Calculated properties

MgGe2ZnO4 (Pmm2, No. 25) was studied in rev-vdW-DF2, where its cell volume per atom equals 15.7 A^3/atom.
Within DFT (PBEsol), RbCuInF6 (rubidium copper indium fluoride) (P312, No. 149) is found to have a cell volume per atom of 17.6 A^3/atom.
Within MACE-MPA-0+D3(BJ) (machine-learned potential), YBO2Se (Cmc21, No. 36) (-1.2% uniaxial strain along [010]) is found to have a cell volume per atom of 18.9 A^3/atom.
YFe4Cu3O12 (yttrium iron copper oxide) (Im-3, No. 204) (spins parallel) was studied in DFT (r2SCAN) (remark: doubtful), where its cell volume per atom equals 9.7 A^3/atom. Measurements on YFe4Cu3O12 (Im-3) find a volume of 9.76 Å³/atom (300 K, diffraction).